Computed values

rhombohedral GeTe, -1.5% biaxial strain in the (0001) plane
functional: MACE-MPA-0 (machine-learned potential)
volume: 28.3 Å³/atom
experimental value: unstrained GeTe (Fm-3m): volume = 26.81 Å³/atom (diffraction)

Cr3MnNi2B4 (space group Cmcm)
functional: DFT-PBE
volume: 8.8 Å³/atom

cubic BN, -2.4% biaxial strain in the (001) plane
functional: DFT-PBE
lowest optical phonon at the zone centre (negative if imaginary): 1062 cm⁻¹
mean electronic relative permittivity: 4.575
experimental value: unstrained BN (zincblende, F-43m): electronic permittivity = 4.46 (300 K)

ZnSnO3 (space group R3c), +1% biaxial strain in the (0001) plane
functional: DFT-PBE
energy relative to the unstrained cell: 2.180 meV/atom
mean in-plane stress, positive in tension: 3.156 GPa

BrISr, 2D sheet
functional: DFT-PBEsol
mean electron effective mass: 0.66 m_e

SnGe6Si (space group R3m)
functional: PET-OMAD-S (machine-learned potential)
volume: 23.9 Å³/atom

BiPTe2 (space group P3m1)
functional: MACE-MPA-0+D3(BJ) (machine-learned potential)
elastic constant C44: 18.65 GPa
Poisson's ratio (Hill average): 0.353
longitudinal speed of sound in a polycrystal: 2.934 km/s
transverse speed of sound in a polycrystal: 1.399 km/s
elastic Debye temperature: 153.9 K

Mo2SnTe8W, 2D sheet, +2.25% uniaxial strain in its plane, at right angles to a shortest lattice vector
functional: rev-vdW-DF2
remark: doubtful
work function: 4.66 eV

O5VW (space group Pmn21), spins ferromagnetic
functional: DFT (r2SCAN)
remark: doubtful: it includes the strain energy of another functional's geometry
formation energy: -2.36 eV/atom

Mo3N4V (space group P2/m)
functional: DFT (LDA)
volume: 9.3 Å³/atom

ordered PtGe0.5Si0.5 (space group Pm)
functional: DFT-PBEsol
formation energy: -0.62 eV/atom

FeMnPt6 (space group P4/mmm), -1.6% biaxial strain in the (100) plane
functional: PET-OMat-S (machine-learned potential)
energy relative to the unstrained cell: 5.788 meV/atom
mean in-plane stress, positive in tension: -4.153 GPa

LuO8ScTa2 (space group Cm), -2% uniaxial strain along [100]
functional: DFT (r2SCAN)
volume: 14.2 Å³/atom

O4Sn3Zn (space group Cmmm)
functional: PW91
calculated band gap: 0.00 eV

CuMnAs (space group Pmm2), -0.5% biaxial strain in the (001) plane
functional: DFT-PBEsol
lattice constant a: 3.607 Å
lattice constant b: 3.723 Å
lattice constant c: 6.058 Å
density: 7.894 g/cm³
mean distance to the nearest neighbour: 2.442 Å
shortest distance from As to its first shell of neighbours: 2.419 Å

tetragonal rutile O2Sn
functional: hybrid DFT (HSE06)
calculated band gap: 2.36 eV
experimental value: band gap = 3.6 eV (300 K, optical)

ordered In0.5Ga0.25Al0.25N (space group P21)
functional: DFT (r2SCAN)
volume: 13.0 Å³/atom

ordered In0.5GaAl0.5O3 (space group R3), +1% uniaxial strain along [1-100]
functional: HSE06@PBE
calculated band gap: 4.28 eV

ordered Zr0.25Ti0.75O2 (space group P2), +1.6% uniaxial strain along [001]
functional: DFT-PBEsol
mean electron effective mass: 3.40 m_e

LaPt5 (space group P6/mmm), +1.6% uniaxial strain along [1-100], other dimensions held
functional: optB88-vdW
remark: doubtful
density of states within about 0.2 eV of the Fermi level: 0.776 states/eV per atom

Co2O4Pt (space group Imma)
functional: PET-OMat-S (machine-learned potential)
remark: not the ground state; without LO-TO splitting
highest zone-center phonon frequency: 580 cm-1

AgAuHg2 (space group Pmm2), -2.25% biaxial strain in the (001) plane, other dimensions held
functional: DFT-PBE
remark: doubtful: it includes the strain energy of another functional's geometry
energy relative to the unstrained cell: 54.25 meV/atom

15R-CSi, +1% uniaxial strain along [0001]
functional: DFT-PBEsol
calculated smallest direct gap: 3.137 eV
experimental value: unstrained CSi (cubic, F-43m): smallest direct gap = 6.0 eV (300 K)

Co4LaP4Y (space group C2/m), spins ferromagnetic
functional: DFT-PBE
density of states within about 0.2 eV of the Fermi level: 0.453 states/eV per atom
spin polarisation near the Fermi level: 0.41 %
largest spin moment on one atom: 0.740 μB